Computed values

HfMo2 (space group Fd-3m)
functional: optB86b-vdW
lattice constant a: 7.523 Å
measured: a = 7.545 Å (diffraction)

GaTi2 (space group P6_3/mmc)
functional: optB88-vdW
spin moment of Ti: 0.00 μB

TiOCl (space group Pmmn)
functional: vdW-DF-cx
isotropic shear modulus: 27.9 GPa
isotropic Young's modulus: 65.1 GPa
isotropic Poisson's ratio: 0.168
elastic constant C11: 145 GPa
elastic constant C12: -1.5 GPa
elastic constant C13: 9.8 GPa

KOs2O6 (space group Fd-3m)
functional: MS2
volume: 14.3 Å³/atom
measured: volume = 14.25 Å³/atom (diffraction)